Simulation summary

According to r2SCAN+D3, tetragonal Hf$_2$Au (I4/mmm) has a lattice constant a of 3.213 Å and a lattice constant c of 11.635 Å. Measurements on it find a = 3.231, c = 11.606 Å (C11b). According to r²SCAN, matlockite-type SrClF (P4/nmm) has a theoretical band gap of 6.51 eV. At the RPBE level, rutile zinc fluoride (P4$_2$/mnm) shows a theoretical band gap of 3.64 eV. Experimentally, it has a band gap of 7.0 eV. According to r2SCAN+rVV10, cubic molybdenum antimonide (Mo$_3$Sb$_7$) (Im$\bar{3}$m) has a magnetic moment of 0.00 μB per atom. According to r2SCAN+rVV10, tiemannite (mercury selenide) has a bulk modulus of 53 GPa. When HgSe (F-43m) is measured, the bulk modulus is 51.7 GPa (zincblende). At the r2SCAN-L level, cubic Tl$_3$TaS$_4$ (I$\bar{4}$3m) shows a volume of 29.3 Å³ per atom. Measurements on Tl3TaS4 (I-43m) find a volume of 28.20 Å³/atom (diffraction). According to AM05, Cu3Mg(OH)6Cl2 (P-3m1) (remark: in its own antiferromagnetic order) has a magnetic moment of 0.00 μB per atom. According to r²SCAN, L21 Fe$_2$MnSi has a volume of 10.8 Å³ per atom. Measurements on Fe2MnSi (Fm-3m) find a volume of 10.92 Å³/atom (diffraction). At the HSE06 level, C15 CaAl$_2$ shows a formation energy of -0.33 eV per atom. In experiments on it, the formation enthalpy is -100 kJ/mol. At the r2SCANh level, CaFe4Sb12 (Im-3) shows a formation energy of -0.04 eV per atom. According to revPBE, alunite (KAl$_3$(SO$_4$)$_2$(OH)$_6$) has a bulk modulus of 37 GPa. At the revPBE+D3 level, PtAs2 (Pa-3) shows a bulk modulus of 159 GPa. When PtAs2 (Pa-3) is measured, the bulk modulus is 224 GPa (cubic pyrite, powder, synchrotron X-ray diffraction in diamond anvil cell). At the r²SCAN level, TbVO4 (I41/amd) shows an isotropic shear modulus of 52.7 GPa, an elastic constant C11 of 256 GPa, an elastic constant C12 of 50.1 GPa, an elastic constant C13 of 90.7 GPa, an elastic constant C33 of 326 GPa and an elastic constant C44 of 48.7 GPa. Measurements on TbVO4 (I41/amd) find a C11 of 240 GPa and a C12 of 55 GPa. At the HSEsol level, tetragonal LiBa$_4$Ga$_5$Se$_{12}$ (P$\bar{4}$2$_1$c) shows a lattice constant a of 13.555 Å and a lattice constant c of 6.481 Å. Experimentally, it has a = 13.591, c = 6.515 Å (93 K, diffraction). According to revTPSS, cubic LaTi$_2$Al$_{20}$ (Fd$\bar{3}$m) has a volume of 17.1 Å³ per atom. As measured, LaTi2Al20 (Fd-3m) has a volume of 17.52 Å³/atom (298 K, diffraction). According to r²SCAN, francisite (BiCu$_3$O$_2$(SeO$_3$)$_2$Cl) has a spin moment of Cu of 0.68 μB. At the r2SCANh level, corundum-type titanium(III) oxide (R$\bar{3}$c) shows an isotropic shear modulus of 93.7 GPa, an isotropic Young's modulus of 244 GPa, an isotropic Poisson's ratio of 0.300, an elastic constant C11 of 338 GPa, an elastic constant C12 of 131 GPa and an elastic constant C13 of 149 GPa. Experiment gives it a shear modulus of 94.51 GPa (α-Al2O3 type, 296 K, Hill average of single-crystal constants, ultrasonic pulse) and a Poisson's ratio of 0.303 (α-Al2O3 type, 300 K, Hill average of single-crystal constants, ultrasonic pulse). At the rev-vdW-DF2 level, kyawthuite (BiSbO4) (C2/c) shows a lattice constant a of 12.074 Å, a lattice constant b of 4.970 Å, a lattice constant c of 5.519 Å and a cell angle β of 106.08 degrees. Measurements on BiSbO4 (C2/c) find b = 4.889 Å (powder XRD, on the paper's own axes). According to LDA, tetragonal sodium thiophosphate has a highest phonon at Γ with LO-TO splitting of 556 cm⁻¹. At the HSE06+D3 level, chalcopyrite zinc germanium phosphide shows a theoretical least direct gap of 1.98 eV. In the lab, ZnGeP2 (I-42d) shows a smallest direct gap of 2.34 eV (300 K, reflectance spectra). According to BEEF-vdW, L12 CrPt$_3$ has a lattice constant a of 3.954 Å. Experimentally, it has a = 3.873 Å (diffraction). According to r2SCAN0, inverse spinel CuFe2O4 (Imma) has a theoretical band gap of 3.96 eV. At the PET-OMATPES (a learned potential that was trained on r2SCAN), at its own relaxed structure and not DFT's level, η-AuSn$_4$ (Ccce) shows a formation energy of 0.04 eV per atom. In experiments on AuSn4 (η, Aea2), the formation enthalpy is -38.7 kJ/mol (273 K). At the r²SCAN level, orthorhombic Fe$_3$Al$_2$Si$_4$ (Cmcm) shows a spin moment of Fe of 0.00 μB.